Task: estimate the PET-OMat-S+D3(BJ) (machine-learned potential) result for C2GeTi (space group P63mc, No. 186) (biaxial ε_∥ = +1.6%, (0001) plane).
Answer: lowest optical phonon at the zone centre (negative if imaginary) 79.56 cm⁻¹

Task: estimate the DFT-PBEsol result for Al2CuRu (space group Amm2, No. 38).
Answer: volume 13.1 Å³ per atom

Q: What does PBE+D3(BJ) give for ordered ZrW0.5Mo0.5S4 (space group P3m1, No. 156) (under uniaxial strain of -0.75% in the [1-100] direction)?
A: The volume is 19.3 Å³ per atom.

Q: What does DFT-PBEsol give for altaite (lead telluride) (biaxial ε_∥ = +0.5%, (001) plane)?
A: The volume is 33.8 Å³ per atom.
Experimentally, unstrained PbTe (Fm-3m) has a volume of 29.18 Å³/atom (diffraction).

Task: estimate the SCAN result for HfO6SnSr2 (space group P4/mmm, No. 123).
Answer: calculated smallest direct gap 3.388 eV

Q: What does DFT-PBEsol give for AuGd2Sb4 (space group P-4m2, No. 115)?
A: The density is 9.162 g/cm³, the mean distance to the nearest neighbour is 2.942 Å, the lattice constant a is 4.368 Å, the lattice constant c is 9.485 Å and the mean distance from the Sb site to its first shell of neighbours is 3.304 Å.

Q: What does DFT-PBE give for Sc2Ge2O5 (space group P-3m1) (remark: doubtful)?
A: The hole mass (harmonic mean over directions) is 1.877 m_e.

Q: What does PBE+D3(BJ) give for ordered W0.75Mo0.25S2 (space group P-6m2, No. 187) (+1.5% shear deformation between [1-100] and [0001]) (remark: doubtful)?
A: The electron effective mass is 0.57 electron masses.

Task: estimate the DFT-PBEsol result for WP2 (space group C2/m) (+2% biaxial strain in the (100) plane).
Answer: volume 14.8 Å³ per atom
Measurements on unstrained WP2 (C2/m) find a volume of 14.60 Å³/atom (diffraction).

Task: estimate the DFT-PBEsol result for gamma-CuTi (biaxial ε_∥ = +1.5%, (001) plane).
Answer: lattice constant a 3.128 Å, lattice constant c 5.749 Å, density 6.578 g/cm³, mean distance to the nearest neighbour 2.586 Å, shortest distance from Ti to its first shell of neighbours 2.618 Å and strain normal to the (001) plane -1.609 %
Measurements on unstrained CuTi (B11, P4/nmm) find a = 3.12, c = 5.92 Å. Measurements on unstrained CuTi (amorphous) find a density of 6.25 g/cm³.

Q: What does DFT-PBE give for Al2TaTi (space group Pmmm, No. 47) (pressurized to 6 GPa)?
A: The calculated band gap is 0.00 eV.

Q: What does DFT-PBE give for a sheet of HfVS4 (+1.6% uniaxial strain in its plane, at right angles to a shortest lattice vector)?
A: The lattice constant a is 3.446 Å, the lattice constant b is 6.097 Å, the mean distance to the nearest neighbour is 2.434 Å, the height between the outermost atoms is 2.933 Å, the shortest distance from Hf to its first shell of neighbours is 2.519 Å and the longest distance from Hf to its first shell of neighbours is 2.545 Å.

Task: estimate the MACE-MPA-0 (machine-learned potential) result for Ni (space group I4/mmm) (at 4 GPa).
Answer: volume 10.7 Å³ per atom
When Ni (Fm-3m) at ambient pressure is measured, the volume is 10.94 Å³/atom (diffraction).

Task: estimate the PW91 result for AlRu3SiY (space group P63/mmc, No. 194) (remark: doubtful: it includes the strain energy of another functional's geometry).
Answer: formation energy -0.51 eV per atom

Task: estimate the SevenNet-l3i5 (machine-learned potential) result for ordered Co2Sb0.75As0.25 (space group P4mm, No. 99) (remark: without LO-TO splitting).
Answer: highest zone-center phonon 262 cm⁻¹

Q: What does PET-OMAD-S (machine-learned potential) give for B2NP (space group P-6m2, No. 187) (remark: doubtful: it includes the strain energy of another functional's geometry)?
A: The formation energy is 0.15 eV per atom.